DFT results

RbPF₆ (No. 186); an optimally tuned hybrid (PBE-based); tuned short-range Fock exchange fraction α 56.2 %; spatial spread of the Wannier orbital on which the hybrid functional is tuned 3.12 Å²
NaSnC₆ (sodium tin carbide) (No. 164); r2SCAN+rVV10; V/N 13.9 Å³/atom
double perovskite Ca₃TeO₆; DFT (r2SCAN); density 4.40 g/cm^3; decomposition energy (negative if stable) -72 meV atom⁻¹; cohesive energy 5.17 eV atom⁻¹
Te2Br (Cmmm); rev-vdW-DF2; ΔHf -0.03 eV atom⁻¹ [experiment: Te2Br (phase not stated): formation enthalpy -48.22 kJ/mol (298.15 K, e.m.f.)]
FeOF (No. 40); r2SCAN+U; magnetization M 0.00 μB/atom
Na₂PdBr₅ (sodium palladium bromide) (No. 15); hybrid DFT (HSE06); calculated band gap 0.00 eV
Ti₆HgAlN₂ (titanium mercury aluminum nitride) (No. 225); DFT (r2SCAN); density 6.37 g/cm^3; decomposition energy (negative if stable) 33 meV atom⁻¹; cohesive energy 5.17 eV atom⁻¹; DOS at the Fermi level 0.67 per eV per atom
CrV₂AsSe₂ (No. 63); DFT (r2SCAN); magnetization M 0.00 μB/atom
zinc-blende ZnSe (F-43m); DFT (PBE); V/N 23.6 Å³/atom [experiment: volume 22.55 Å³/atom (diffraction)]
HgCrSiF₆ (No. 83); r2SCAN+U; V/N 17.4 Å³/atom
LaTiO₂N (No. 24); DFT (r2SCAN); V/N 12.3 Å³/atom
Li2Po (Fm-3m); DFT (PBE); V/N 25.3 Å³/atom
LiScNiSi (F-43m); DFT (PBE); density 4.32 g/cm^3; decomposition energy (negative if stable) 27 meV atom⁻¹; cohesive energy 4.40 eV atom⁻¹
NaCu₂P (sodium copper phosphide) (No. 12); DFT (PBEsol); ΔHf -0.09 eV atom⁻¹
SrCaSi2N4 (P21); hybrid DFT (HSE06); calculated band gap 4.89 eV
Y3Mg (Pm-3m); DFT (r2SCAN); bulk modulus B0 36 GPa
AgCuF₅ (silver copper fluoride) (No. 15); hybrid DFT (HSE06); calculated band gap 2.09 eV
orthorhombic CrB, non-spin-polarized; DFT (r2SCAN); density 6.35 g/cm^3; cohesive energy 5.25 eV atom⁻¹; DOS at the Fermi level 0.61 per eV per atom [experiment: CrB (orthorhombic, Cmcm): density 6.11 g/cm³ (X-ray density)]
MgB2O(OH)6 (P42/n); r2SCAN+rVV10; density 2.36 g/cm^3; decomposition energy (negative if stable) -8 meV atom⁻¹; cohesive energy 4.88 eV atom⁻¹ [experiment: MgB2O(OH)6 (pinnoite, P42): density 2.292 g/cm³ (calculated from X-ray cell)]
Sr₂Sb (strontium antimonide) (No. 129); DFT (r2SCAN); V/N 37.4 Å³/atom [experiment: Sr2Sb (I4/mmm): volume 36.29 Å³/atom (diffraction)]
NbIrB (niobium iridium boride) (No. 62); DFT (PBE); density 12.91 g/cm^3; cohesive energy 7.45 eV atom⁻¹; DOS at the Fermi level 0.58 per eV per atom
Ba₄MnOS₄ (No. 129); DFT (r2SCAN); V/N 27.9 Å³/atom
Be₁₁C₄N₂ (No. 115); diffusion Monte Carlo on cohesion (with LDA's fixed nodes, against r2SCAN); change in cohesive energy on going from DFT to diffusion QMC -0.29 eV atom⁻¹
SrYNI₂ (No. 12); r2SCAN+rVV10; magnetization M 0.00 μB/atom